Calculated properties

Nb₂O₅Zr (P-1) by r2SCAN meta-GGA → volume 12.7 Å³ per atom
Cr₂S₅Sn₂ (P1) by r2SCAN+rVV10 → volume 20.9 Å³ per atom
CrGeTm (P-62m) by r2SCAN meta-GGA → volume 19.5 Å³ per atom
Cl₃CuK (Pnma) by r2SCAN+U → volume 24.1 Å³ per atom [expt.: Cl3CuK (P21/c): volume 24.06 Å³/atom (diffraction)]
Al₂MgS₄ (Pna2₁) by r2SCAN meta-GGA → volume 22.4 Å³ per atom [expt.: Al2MgS4 (Pnma): volume 19.10 Å³/atom (diffraction)]
As₃CrFe₃ (P2₁/m) by r2SCAN+rVV10 → volume 14.8 Å³ per atom
Al₅PSr₃ (Cmcm) by r2SCAN meta-GGA → volume 26.5 Å³ per atom
Sb4As2Te3 (P-3m1) by r2SCAN+D4 → volume 29.6 Å³ per atom
Ta2RuSi (P42/n) by r2SCAN meta-GGA → volume 15.6 Å³ per atom
Mn3Al5 (I-42d) by r2SCAN meta-GGA → volume 14.2 Å³ per atom
CuS₃SrTi (Cmcm) by r2SCAN meta-GGA → volume 19.2 Å³ per atom
La₂O₁₂Re₄Sr (R3), without spin polarization by HSE06 hybrid DFT → volume 13.4 Å³ per atom
GaSnV₂ (P-6m2) by r2SCAN meta-GGA → volume 19.0 Å³ per atom
CoGeMn₃ (P2₁3) by r2SCAN meta-GGA → volume 13.4 Å³ per atom
F₁₀HN₃O₁₆P₂Zr₄ (P1) by r2SCAN meta-GGA → volume 17.3 Å³ per atom
Cu₅FO₄ (P1) by r2SCAN meta-GGA → volume 11.0 Å³ per atom
Co₂MoNbS₆ (R-3m) by r2SCAN+rVV10 → volume 16.4 Å³ per atom
GaO₆Sc₂Ti (P6₃/mmc) by r2SCAN+U → volume 13.8 Å³ per atom
HfSn₃ (Pmma) by r2SCAN meta-GGA → volume 27.4 Å³ per atom
PtHfTeSe6 (P21/m) by r2SCAN+rVV10 → volume 24.9 Å³ per atom
BaTe₆WY₂ (Cm) by r2SCAN meta-GGA → volume 37.6 Å³ per atom
AlB₁₂Co₂V₄ (Immm) by r2SCAN meta-GGA → volume 7.8 Å³ per atom
Mg₃O₆Os (Ia-3) by r2SCAN meta-GGA → volume 10.7 Å³ per atom
CrCuFePtW₄ (I4/mmm) by r2SCAN meta-GGA → volume 14.3 Å³ per atom